Crystal	Space group	Method	Result	experimental value
ceria (CeO2)	Fm-3m	r2SCAN shifted to the HSE06 gap	zero-frequency electronic refractive index 2.39; ε_inf 5.74; RI at 589 nm 2.53; Vd 13; direct absorption onset at α = 1 μm⁻¹ 3.69 eV; theoretical absorption edge offset above Eg 0.17 eV	refractive index = 2.1 (fluorite, visible), electronic permittivity = 5.31 (single crystal, transmissivity and reflectivity)
NaBaClF2	P4mm	r2SCAN shifted to the HSE06 gap	zero-frequency electronic refractive index 1.51; ε_inf 2.29; RI at 589 nm 1.53; long-wavelength Δn 0.030; birefringence at a wavelength of 589 nm 0.032; Vd 57	-
C13H8BrNOS	P21	r2SCAN+rVV10 shifted to the HSE06 gap	zero-frequency electronic refractive index 1.93; ε_inf 3.71; RI at 589 nm 2.02; long-wavelength Δn 0.445; birefringence at a wavelength of 589 nm 0.549; Vd 12	-
NaTlB2Cl8	R-3	r2SCAN shifted to the HSE06 gap + SOC	zero-frequency electronic refractive index 1.79; ε_inf 3.20; RI at 589 nm 1.82; long-wavelength Δn 0.008; birefringence at a wavelength of 589 nm 0.009; Vd 39	-